crystal; space group; system; experiment; theory; volume per atom [Å³/atom]
Pt3CoSi8; Pmmm; -; -; DFT (PBE); 15.4
Sn2Cr4CN; P-3m1; -; -; WC; 12.7
face-centered cubic Ru; -; under 4 GPa pressure; Ru (P63/mmc) at ambient pressure: volume = 13.57 Å³/atom (diffraction); MACE-MPA-0 (machine-learned potential); 13.9
SiGe; P-6m2; -; -; PET-OMat-S (machine-learned potential); 22.0
HfFe2ZnO6; R3; -; -; DFT (PBE); 11.0
FeNb4S8; F-43m; -; -; PET-OMat-S (machine-learned potential); 19.6
YSc2BAs4; Pmmm; under 5 GPa pressure; -; DFT (PBE); 19.0
33R-SiC; R3m; +0.5% uniaxial strain along [1-100]; unstrained SiC (P3m1): volume = 10.34 Å³/atom (diffraction); PET-MAD-S 1.6+D3(BJ) (machine-learned potential); 10.3
SnSiC2; I-42d; -; -; PET-MAD-S 1.6 (machine-learned potential); 13.0
FeYGeO5; P1; -; -; PBE+U; 12.9
Al2GaSb3; P3m1; -; -; DFT (PBEsol); 28.9
In2CoF8; P21/c; -; -; PBE+U; 14.0
CuTa; R-3m; -; -; DFT (r2SCAN); 15.4
NiIrMn6N2; P4/mmm; under 5 GPa pressure; -; DFT (r2SCAN); 10.0
Mg2Hg2SeTe3; Pm; -; -; DFT (PBEsol); 32.4
Rb2PbSnIBr5; Pmmm; -; -; DFT (PBEsol); 40.6